Computed values

HSE06+D3 predicts that C2N4O4Te3 in C2/c, No. 15 has a computed smallest direct gap of 1.343 eV. r2SCANh gives PbPtO3 in Cmcm a computed smallest direct gap of 1.521 eV. GW (G₀W₀@r2SCAN) gives Ga5As2Sb3 in I-4m2 (+1.6% uniaxial strain along [110]) a computed smallest direct gap of 0.857 eV. OFR2 predicts that YGeTaO6 in P4_2nm, No. 102 has a computed smallest direct gap of 2.735 eV. r2SCAN meta-GGA predicts that SiSn in P4_122, No. 91 has a computed smallest direct gap of 0.209 eV. HSE06 hybrid DFT predicts that MgTe in P4_2/mnm, No. 136 (+1% uniaxial strain along [100], other dimensions held) has a computed smallest direct gap of 3.248 eV, a median of the energy distribution of optical transitions of 6.023 eV, an elastic strain energy of 0.370 meV per atom and a uniaxial stress (tension positive) of 0.372 GPa. Experimentally, unstrained MgTe (F-43m) has a band gap of 3.6 eV. PBE0@PBE gives Li4NCl in R-3m, No. 166 a computed smallest direct gap of 3.782 eV. HSE06 hybrid DFT predicts that 24R-SiC in R3m has a computed smallest direct gap of 3.838 eV. In experiments on SiC (3C, F-43m), the smallest direct gap is 6.0 eV (298 K). HSE06+D3(BJ) predicts that HfZrSe6 in Pm, No. 6 has a computed smallest direct gap of 1.352 eV. HSE06 hybrid DFT predicts that B2Al3InN6 in P1, No. 1 has a computed smallest direct gap of 4.244 eV and a median of the energy distribution of optical transitions of 9.640 eV. LAK predicts that Ag3TlZrS4 in P-43m has a computed smallest direct gap of 2.866 eV. HSE06 hybrid DFT predicts that As2Te3 in R-3c, No. 167 (on the lattice of Sb2Te3) has a computed smallest direct gap of 0.855 eV. When unstrained As2Te3 (C2/m) is measured, the band gap is 1.0 eV (298 K).